When CuIr2Y2 (Immm, No. 71) (-4.5% [010] uniaxial strain, lateral dimensions fixed) is calculated with PBEsol, the min. optical phonon freq. at Γ (imag. as negative) is 87.02 1/cm.

When Pt5Au4 (I4/mmm) is calculated with SCAN (remark: doubtful: it includes the strain energy of another functional's geometry), the formation energy per atom is 0.1 eV per atom.

When AlZnHgSc (F-43m, No. 216) is calculated with PBEsol, the min. optical phonon freq. at Γ (imag. as negative) is 110.4 1/cm.

When Ru5TaSi4 (P4/mmm, No. 123) (-1.5% (110) biaxial strain) is calculated with GAM (remark: doubtful), the elastic strain energy is 9.929 meV atom⁻¹.

We ran r²SCAN+D3(BJ) on ordered Zr0.5Ti0.5Te2 (C2/m, No. 12) (+2.4% [100] uniaxial strain, lateral dimensions fixed) and found that its min. optical phonon freq. at Γ (imag. as negative) is 50.93 1/cm.

When tetragonal BaO2 (I4/mmm, No. 139) is calculated with r²SCAN+D3(BJ), the orientationally averaged electronic relative permittivity εr,∞ is 3.357, the zero-frequency electronic refractive index (directional average) is 1.832 and the double refraction (ne − no) is 0.069. In experiments on it, the refractive index is 1.85 (at 589 nm, greatest principal value).

When ordered MgS0.6Se0.4 (Cm, No. 8) (+1.2% (001) biaxial strain) is calculated with r2SCAN, the min. optical phonon freq. at Γ (imag. as negative) is 73.11 1/cm, the orientationally averaged electronic relative permittivity εr,∞ is 3.970 and the zero-frequency electronic refractive index (directional average) is 1.992.

When AlAuTe2 (I-42d, No. 122) is calculated with HSE06, the formation energy per atom is -0.4 eV per atom.

When Ba2ScO3Cl (P4/nmm) is calculated with r²SCAN+D3(BJ), the min. optical phonon freq. at Γ (imag. as negative) is 43.39 1/cm, the orientationally averaged electronic relative permittivity εr,∞ is 3.792, the zero-frequency electronic refractive index (directional average) is 1.947 and the double refraction (ne − no) is -0.006.

We ran MGGAC on MgPd2Ag3 (P6/mmm) and found that its density of electronic states g(E) within roughly 0.2 eV on either side of the Fermi level is 0.285 states/eV per atom.

We ran vdW-DF-C09 on ZnCs2GeTe4 (I-42m, No. 121) and found that its formation energy per atom is -0.7 eV per atom.

When SrThCl6 (R-3) is calculated with r²SCAN+D4 (remark: doubtful), the harmonic average of the effective mass of holes over crystal directions is 3.611 m_0.

We ran r²SCAN+D4 on ordered In0.5Ga0.5S0.25Te0.75 (P3m1, No. 156) (+3% (0001) biaxial strain) and found that its calculated electronic band gap is 0.3 eV.

We ran r²SCANh on tetragonal PbTiO3 (P4mm) (+1.5% biaxial strain in the (110) plane) and found that its calculated electronic band gap is 2.9 eV.

When ScOF (F-43m, No. 216) is calculated with PET-OMat-S (machine-learned potential) (remark: without LO-TO splitting), the ω_max(Γ) is 450 1/cm.

When Cu3Ni (P4/mmm, No. 123) is calculated with r2SCAN, the ρph(300 K) in the ab plane is 3.090 μΩ-cm, the phonon contribution to the c-axis resistivity at 300 K is 2.950 μΩ-cm, the total EPC strength λ is 0.133 and the electron mean free path (EMFP) at 300 K is 26.11 nm. In the lab, Cu0.75Ni0.25 (alloy, Fm-3m) shows a resistivity of 30.6 μΩ cm (polycrystal, 293 K, annealed, nominal composition).

When Nb2TaSiC4 (P3m1, No. 156) is calculated with r2SCAN, the cell length a is 3.296 Å, the c-axis length is 11.22 Å, the mass density is 6.963 g cm⁻³ and the mean distance to the closest neighbouring atom is 2.015 Å.

When CuPt-ordered In0.5Ga0.5P ((10-10)-plane biaxial strain: +3%, cell clamped out of plane) is calculated with TASK, the calculated minimum vertical band gap is 1.317 eV. In experiments on unstrained In0.5Ga0.5P (CuPt-ordered, R3m), the band gap is 1.85 eV (298 K, ordered alloy, smallest gap observed).

When RhNa2 (Fm-3m, No. 225) (P = 4 GPa) is calculated with r2SCAN, the average volume per atom is 21 Å³ per atom.

We ran CHGNet 0.3.0 (machine-learned potential) on Nb2MnO6 (C2/m, No. 12) and found that its min. optical phonon freq. at Γ (imag. as negative) is -68.40 1/cm.

We ran HISS on AuCo3Ca2 (R-3m, No. 166) (-2% (10-10) biaxial strain) (remark: doubtful: this method may have relaxed the cell to another structure than the given one) and found that its density of electronic states g(E) within roughly 0.2 eV on either side of the Fermi level is 0.251 states/eV per atom, its spin polarization near EF is 27.68 %, its maximum local spin moment is 2.004 μB, its elastic strain energy is -0.906 meV atom⁻¹ and its ⟨σ∥⟩ (tension positive) is -1.583 GPa.

When ordered Ga0.2Al0.8Sb (I-4, No. 82) is calculated with r²SCAN+D3(BJ), the orientationally averaged electronic relative permittivity εr,∞ is 10.99 and the zero-frequency electronic refractive index (directional average) is 3.315.

We ran PBEsol on Al3ScInSb5 (Imm2, No. 44) and found that its harmonic average of the effective mass of holes over crystal directions is 0.386 m_0, its GH is 8.97 GPa, its isotropic Young's modulus in the Voigt–Reuss–Hill (VRH) scheme is 25.37 GPa, its Hill-averaged Poisson ratio is 0.414 and its polycrystalline P-wave velocity is 3.688 km s⁻¹.

When kesterite SnZnCu2Se4 (P = 1.5 GPa) is calculated with PET-OMAD-S (machine-learned potential), the average lattice thermal conductivity at 300 K is 6.497 W/(m·K), the lattice contribution to the thermal conductivity normal to the c axis at 300 K is 6.463 W/(m·K), the c-axis component of the lattice thermal conductivity tensor at 300 K is 6.564 W/(m·K) and the isotopically pure lattice thermal conductivity κ_pure at 300 K, averaged over x, y and z is 6.589 W/(m·K). Experiment gives SnZnCu2Se4 (I-4) at ambient pressure a thermal conductivity of 3.2 W/(m K) and a thermal conductivity of 3.3 W/(m K) (300 K).